First-principles data

PBEsol run on (100) NiPt₄Fe₄ surface (I4/mmm, #139), t_film = 8.1 Å finished: density of electronic states g(E) within roughly 0.2 eV on either side of the Fermi level = 1.044 states/eV per atom, spin polarization near the Fermi level = -58.42 %, highest spin magnetic moment among all atomic sites = 2.981 μB
PBEsol run on Au₂Mg₃Ge₄ (C2/m, #12) finished: average nearest-neighbor distance around Ge (CN = 4) = 2.616 angstrom
SevenNet-0 (machine-learned potential) run on CuSbF6 (R-3), neutral F interstitial, 32-atom cell, from the pure elements finished: formation energy E_f = -1.44 eV
PBEsol run on InKGe₂O₆ (C2/c, #15), substitutional S on the O site (S_O) (site 2 of 3), 1/24 substitution finished: calculated max. energy gap near E_F = 1.829 eV, calculated energy separation between the highest filled and lowest empty states = 1.829 eV
HSE06 run on hexagonal Mg₃BN₃, substitutional Mn on the B site (Mn_B), 1/6 substitution finished: calculated max. energy gap near E_F = 1.591 eV, calculated energy separation between the highest filled and lowest empty states = 1.591 eV, total magnetic moment per cell = 4 μB, highest spin magnetic moment among all atomic sites = 3.309 μB
r2SCAN run on Mo₃Ni₂O₈ (P6₃mc, #186), substitutional In on the Ni site (In_Ni) (6-fold site), 1/4 substitution (remark: doubtful: the cells may differ in a second way, such as a distortion that only some of them made, so their differences needn't come from the stated change) finished: calculated max. energy gap near E_F = 0.618 eV, calculated energy separation between the highest filled and lowest empty states = 0.000 eV [experiment: undoped Mo3Ni2O8 (polar hexagonal A2Mo3O8 (kamiokite type), P63mc): band gap = 1.7 eV (single crystal, optical transmittance)]
PET-OMat-S (machine-learned potential) run on (110) Zn₄NiMg₅ surface (P4/mmm, #123), t_film = 4.5 Å (remark: doubtful: the cells may differ in a second way, such as a distortion that only some of them made, so their differences needn't come from the stated change) finished: surface energy σ = 0.71 J m⁻²
r²SCAN+rVV10 run on NbMo₂VS₈ (Cm, #8), neutral H at an interstitial site (Hᵢ), 24 atoms/cell finished: density of electronic states g(E) within roughly 0.4 eV on either side of the Fermi level = 0.388 states/eV per atom
PBEsol run on Al₅CuRu₄, (110) slab, t_film ≈ 9 Å, surface ∥ parent {310}_cubic, outermost Ru → Ni finished: average nearest-neighbor distance = 2.480 angstrom, z_max − z_min of the atomic positions = 8.150 angstrom, separation between a replacement atom and the closest atom in the rest of the thin film = 2.398 angstrom
HSE06 run on (112̄0) AlSiCN surface (P3m1, #156), t_film = 7.7 Å finished: electron affinity χ = 2.79 eV
PBEsol run on AlZnY₄, (101) slab, thickness ≈ 10 Å finished: density of electronic states g(E) within roughly 0.2 eV on either side of the Fermi level = 1.280 states/eV per atom
HSE06 run on PtPd3Bi8 (R-3), neutral Pt-on-Bi antisite (next to 1 Bi and 3 Pd), 24-atom cell, from the pure elements (remark: doubtful: it includes the strain energy of another functional's geometry) finished: formation energy E_f = 1.22 eV
PBEsol run on La₂SrS₂F₄ (I4/mmm, #139), substitutional Hf on the La site (Hf_La), 1/10 substitution finished: substitutional energy = 3.06 eV
vdW-DF-cx run on PtZr₂Ge₂ (P4/mbm, #127) (remark: doubtful: the average over energy may be far from the value at the Fermi level itself, and can even change the other way) finished: density of electronic states g(E) within roughly 0.4 eV on either side of the Fermi level = 0.491 states/eV per atom
PBEsol run on Ag₂Au₅Pd₂ (C2/m, #12) finished: bulk elastic modulus = 169 GPa
HSE06 run on Zr2Te (C2/m), (100) surface, 15.2 Å film finished: calculated VBM–CBM gap = 0.00 eV
HSE06 run on (100) ZnCoRhTa surface (I4̄m2, #119), t_film = 6.0 Å (remark: doubtful: it includes the strain energy of another functional's geometry) finished: surface energy σ = 2.71 J m⁻²
PBEsol+DMFT run on Ca4TiN4 (P-1), P substituting for N (site 2 of 4), 1 in 16 finished: largest screened d-shell local moment in the paramagnetic phase = 0.071 μB, largest instantaneous d-shell moment m_inst = 1.423 μB
PBEsol run on Y₂CS (P6₃/mmc, #194), substitutional Si on the C site (Si_C), 1/8 substitution finished: substitutional energy = 0.83 eV
PBEsol run on Ca5Ir3S12 (P-62m) finished: formation enthalpy = -1.15 eV atom⁻¹
r2SCAN run on AlGaZnSc (Pmmm, #47), neutral Sc-on-Al antisite defect (Sc_Al), 32 atoms/cell finished: density of electronic states g(E) within roughly 0.4 eV on either side of the Fermi level = 0.353 states/eV per atom
r²SCAN+rVV10 run on (001) TiRbSe₂ surface (C2/c, #15), t_film = 8.3 Å finished: electron affinity χ = 3.87 eV
r2SCAN run on CuY₂Se (R3̄m, #166), neutral Cu vacancy defect (Vac_Cu), 28 atoms/cell finished: density of electronic states g(E) within roughly 0.4 eV on either side of the Fermi level = 0.713 states/eV per atom
r2SCAN run on ZnIr2Sn2 (P-3m1), (10-10) surface, 11.3 Å film finished: surface energy σ = 1.59 J m⁻²